Computed values

Task: estimate the PET-OMAD-S (machine-learned potential) result for Y2Sc2InN5 (space group R3m) (-2.25% uniaxial strain along [0001]).
Answer: V/N 12 Å3/atom

Q: What does PBEsol give for LiCo₃O₆ (space group C2/m, no. 12) (+1% biaxial strain in the (001) plane)?
A: The V/N is 10 Å3/atom.

Q: What does PBE give for CaHgPbSe₃ (space group P6̄, no. 174)?
A: The V/N is 37 Å3/atom.

Q: What does optB88-vdW give for YGaN₂ (space group R3̄m, no. 166)?
A: The V/N is 12 Å3/atom.

Q: What does PW91 give for MoNi (space group R-3m)?
A: The V/N is 14 Å3/atom.

Task: estimate the PBEsol result for Ag₃Cu₂NiSn₂ (space group Amm2, no. 38) (-0.75% biaxial strain in the (010) plane).
Answer: V/N 16 Å3/atom

Q: What does MACE-MPA-0 (machine-learned potential) give for LiCoF₄ (space group P2₁/c, no. 14) (-2% uniaxial strain along [100]) (remark: not the ground state)?
A: The V/N is 12 Å3/atom.
In the lab, unstrained LiCoF4 (P21/c) shows a volume of 10.61 Å³/atom (diffraction).

Task: estimate the PBE+D3(BJ) result for Td-tantalum iridium telluride (+2% biaxial strain in the (001) plane).
Answer: V/N 26 Å3/atom

Task: estimate the LDA result for SnGeSeTe (space group P4mm).
Answer: V/N 26 Å3/atom

Q: What does PET-OMat-S (machine-learned potential) give for anti-Ruddlesden–Popper Ca4As2O (space group I4/mmm)?
A: The V/N is 23 Å3/atom.

Task: estimate the PBE result for TaNbSe₅ (space group Pmn2₁, no. 31).
Answer: V/N 37 Å3/atom

Task: estimate the PET-MAD-S 1.6 (machine-learned potential) result for SrCaHf₂O₆ (space group I4̄2m, no. 121) (-3.6% biaxial strain in the (001) plane).
Answer: V/N 13 Å3/atom

Q: What does r2SCAN give for GeSiO₄ (space group P2₁, no. 4)?
A: The V/N is 14 Å3/atom.

Task: estimate the PBE result for DyFe₄Zn₂Si₄ (space group I4̄2m, no. 121).
Answer: V/N 15 Å3/atom

Task: estimate the PBEsol result for hexagonal lanthanum oxide.
Answer: V/N 16 Å3/atom
In experiments on La2O3 (Ia-3), the volume is 18.62 Å³/atom (diffraction).

Q: What does PET-MAD-S 1.6 (machine-learned potential) give for InH2F (space group P4/mmm) (-0.5% biaxial strain in the (001) plane)?
A: The V/N is 15 Å3/atom.

Q: What does SevenNet-l3i5 (machine-learned potential) give for ZnSe (zinc selenide)?
A: The V/N is 24 Å3/atom.
When ZnSe (F-43m) is measured, the volume is 22.55 Å³/atom (diffraction).

Q: What does PBE+D3(BJ) give for NbPBr (space group P-6m2)?
A: The V/N is 19 Å3/atom.

Q: What does PET-OMat-S (machine-learned potential) give for Cd₈S₇Se (space group P3m1, no. 156)?
A: The V/N is 27 Å3/atom.

Task: estimate the PET-MAD-S 1.6 (machine-learned potential) result for Sn₅Ge (space group Cm, no. 8) (+2.4% biaxial strain in the (010) plane).
Answer: V/N 34 Å3/atom

Q: What does PET-MAD-S 1.6 (machine-learned potential) give for Si₂GeSn (space group P3m1, no. 156) (-1.2% biaxial strain in the (10-10) plane)?
A: The V/N is 24 Å3/atom.

Task: estimate the PBEsol result for ZrNi3GeSi3 (space group Pm).
Answer: V/N 14 Å3/atom

Q: What does LDA give for InGa2As3 (space group Imm2) (at 0.5 GPa)?
A: The V/N is 24 Å3/atom.

Task: estimate the LDA result for NbOS (space group Cmmm, no. 65) (at 6 GPa).
Answer: V/N 14 Å3/atom